Computed values

When La3AgO6 [P2/m] is calculated with vdW-DF2, the volume is 16.9 Å3/atom. When CsCaBi [P4/nmm] (at a pressure of 3 GPa) is calculated with DFT (PBEsol), the volume is 38.4 Å3/atom. When Ca4Au4Si3Ge [R3] is calculated with MACE-MPA-0 (machine-learned potential), the volume is 23.4 Å3/atom. When Rb2SiSb2 [Ibam] (+0.5% biaxial strain in the (010) plane) is calculated with DFT (PBEsol), the volume is 38.4 Å3/atom. We ran DFT (PBEsol) on Ga4Al2As3Sb3 [P3m1] (biaxially strained by -3% in the (0001) plane) and found that its volume is 24.7 Å3/atom. We ran HSE06 hybrid DFT on SrAu2P2 [I4/mmm] and found that its volume is 20.0 Å3/atom. When MgCd6S7 [R3m] (biaxially strained by -0.75% in the (0001) plane) is calculated with PET-OMat-S (machine-learned potential), the volume is 25.5 Å3/atom. We ran HSE06+D3(BJ) on WMo2TiSe8 [P3m1] and found that its volume is 19.2 Å3/atom. We ran EAM (force field) on Au2Cu3 [R-3m] and found that its volume is 14.2 Å3/atom. When TaNb2N3 [Immm] (at 3 GPa) is calculated with r2SCAN meta-GGA, the volume is 10.7 Å3/atom. When Rb2MgF2I2 [I4/mmm] is calculated with SevenNet-0 (machine-learned potential), the volume is 29.1 Å3/atom. When Br (bromine) [C2/m] is calculated with vdW-DF3-opt1, the volume is 30.7 Å3/atom. When Br (Cmce) is measured, the volume is 32.99 Å³/atom (170 K, diffraction). When Cs4RbCuSb2 [R-3m] is calculated with r2SCAN meta-GGA, the volume is 44.4 Å3/atom. When BaVO2H [P4/mmm] is calculated with r2SCAN meta-GGA, the volume is 12.5 Å3/atom. When Ga8P7Sb [I-42m] is calculated with PET-OMAD-S (machine-learned potential), the volume is 21.0 Å3/atom. When LiBSe2 [I-42d] is calculated with r2SCAN meta-GGA, the volume is 17.7 Å3/atom. When ZrTiGe2O8 [I-4] is calculated with rigid-ion Morse (force field), the volume is 10.7 Å3/atom. We ran r2SCAN meta-GGA on BiGa2FeO6 [R3] (remark: not the ground state) and found that its volume is 11.0 Å3/atom. We ran DFT (PBEsol) on Ga4TiO8 [C2/m] (at a pressure of 2 GPa) and found that its volume is 11.1 Å3/atom. We ran HSE06+D3 on MoF6 [P-31m] (at 0.5 GPa) and found that its volume is 14.4 Å3/atom. In experiments on MoF6 (Pnma) at ambient pressure, the volume is 14.21 Å³/atom (diffraction). When Na2MoOCl5 [I4mm] is calculated with PET-OMat-S (machine-learned potential), the volume is 30.2 Å3/atom. We ran DFT (PBEsol) on Hg2Mg2S3Te [Cm] and found that its volume is 26.2 Å3/atom. When DyNb2Al4 [I4/mmm] is calculated with r2SCAN meta-GGA, the volume is 18.5 Å3/atom. When MnIr2In4 [R-3m] is calculated with r2SCAN meta-GGA (remark: not the ground state), the volume is 18.9 Å3/atom. When La2AgPb [Fm-3m] is calculated with SG4, the volume is 28.8 Å3/atom. We ran MACE-MPA-0 (machine-learned potential) on Zr3IrCu2Al3 [P-62m] (at a pressure of 12 GPa) and found that its volume is 15.8 Å3/atom. When RbBrCl2 [R-3m] (biaxially strained by -2% in the (0001) plane) is calculated with PET-OMAD-S (machine-learned potential), the volume is 28.9 Å3/atom. We ran PET-OMat-S (machine-learned potential) on MnGaSbS [R3m] (remark: not the ground state) and found that its volume is 25.8 Å3/atom. We ran MACE-MPA-0 (machine-learned potential) on Ta3Co5 [Cmmm] and found that its volume is 13.2 Å3/atom. When Mn2CoGe [F-43m] is calculated with DFT (PBEsol) (remark: doubtful), the volume is 11.3 Å3/atom. When Lu2NbVO8 [C2] (at a pressure of 4.5 GPa) is calculated with PET-MAD-S 1.6 (machine-learned potential), the volume is 11.3 Å3/atom. We ran rVV10 on C4H10Cl2N10Zn [C2/c] (at 12 GPa) and found that its volume is 8.2 Å3/atom. In the lab, C4H10Cl2N10Zn (C2/c) at ambient pressure shows a volume of 11.06 Å³/atom (120 K, diffraction).